Calculated properties

formula  symmetry  system  method  remark  result  measured
stannite-type Cu2CoSnSe4  -  under biaxial strain of +1.2% in the (110) plane  PET-OMat-S (machine-learned potential)  -  cell volume per atom 23.5 Å^3/atom  unstrained Cu2CoSnSe4 (I-42m): volume 22.72 Å³/atom (diffraction)
Ir2Ni6GeSi3  Pm  -  AM05  doubtful: the average over energy may be far from the value at the Fermi level itself, and can even change the other way  DOS within ~0.4 eV of E_F 0.437 states/eV per atom  -
RuRh  R-3m  under biaxial strain of -2.25% in the (11-20) plane  r2SCAN meta-GGA  -  mean Fermi velocity ⟨v_F⟩ 6.400 10⁵ m/s; strain energy per atom 31.07 meV/atom; half-trace of the in-plane stress tensor (compression negative) -16.29 GPa  -
Na4Au2CSe  Amm2  -  PW91  doubtful  DOS within ~0.2 eV of E_F 0.057 states/eV per atom  -
NaBiSSe  I4_1md  -  GGA-PBE  doubtful; without LO-TO splitting  highest phonon wavenumber at q = 0 (without LO–TO splitting) 212 cm⁻¹  -
CrB2  P6/mmm  on the lattice of MoB2  GGA-PBEsol  -  magnetization M 0.60 Bohr magnetons per atom  -
Sc2InAl2N5  R-3m  -  PET-MAD-S 1.6 (machine-learned potential)  -  lowest ω_opt(Γ) (< 0 if imaginary) 106.1 cm⁻¹  -
Li3PO4  Pnma  -2% biaxial strain in the (001) plane  GGA-PBEsol  doubtful  direction-averaged hole mass m_h (harmonic mean) 3.328 m_0  -
LaSi2TaO8  I-4m2  P = 2.5 GPa  SevenNet-0+D3(BJ) (machine-learned potential)  -  cell volume per atom 11.7 Å^3/atom  -
Hg2SeTe  P3m1  -  PET-OMat-S (machine-learned potential)  -  stiffness matrix element C44 11.54 GPa; polycrystalline Poisson's ratio ν (Hill average) 0.336; aggregate compressional wave velocity V_P 2.669 km/s; v_t (polycrystal) 1.327 km/s; Debye temperature (elastic) 136.9 K  -
MgHg4Se5  I-4m2  -  GGA-PBEsol  -  ΔH_f -0.40 eV/atom  -
V2SSe2  P-3m1  P = 1 GPa  PBE+D3(BJ)  -  ΔV/V_0 -6.197 %  -
Si2GeO6  C222  -2.4% equibiaxial strain in (001), other strain components zero  GGA-PBEsol  -  half-trace of the in-plane stress tensor (compression negative) -6.115 GPa  -
2H delafossite CuInO2  -  -  GW (G0W0@PBEsol)  -  calculated min. direct gap 1.637 eV  -
CSiO4  F-43m  -  DFT-LDA  -  ΔH_f -1.87 eV/atom  -
ZrSiGe2  R3m  -  PET-MAD-S 1.6 (machine-learned potential)  without LO-TO splitting  highest phonon wavenumber at q = 0 (without LO–TO splitting) 342 cm⁻¹  -
FeCoB  Fmmm  +1.6% equibiaxial strain in (100), other strain components zero  GGA-PBEsol  -  DOS within ~0.2 eV of E_F 0.786 states/eV per atom; spin polarization near E_F -17.95 %; highest spin moment of any atom 1.860 Bohr magnetons; half-trace of the in-plane stress tensor (compression negative) 9.964 GPa  -
Pd4AuAgSn4  Pm  +1.5% shear strain between [100] and [010]  DFT-LDA  -  calculated bandgap 0.00 eV  -
Ba2InSbSe5  Cmc2_1  +2.25% uniaxial deformation along [001], cell otherwise fixed  revPBE+D3  -  calculated bandgap 0.86 eV  unstrained Ba2InSbSe5 (Cmc21): band gap 1.92 eV (powder)
B20 RhSi  -  -  GGA-PBEsol  -  aggregate compressional wave velocity V_P 6.624 km/s; v_t (polycrystal) 3.345 km/s; Debye temperature (elastic) 477.9 K  -
MoFeB8  C2/m  uniaxial [010] strain of -2.25%  TPSS  -  DOS within ~0.2 eV of E_F 0.115 states/eV per atom  -
ordered Cd0.25Zn0.75S  P-43m  -  DFT-LDA  -  ΔH_f -0.77 eV/atom  -
vacancy-ordered double perovskite Rb2SnBr6  Fm-3m  under biaxial strain of +1% in the (110) plane  GGA-PBE  -  ⟨ε_∞⟩ 3.223; n_avg (long-wavelength limit, mean over directions) 1.795  -
Pd2ZnBi  Fm-3m  -  PET-OMAD-S (machine-learned potential)  -  ΔH_f -0.27 eV/atom  -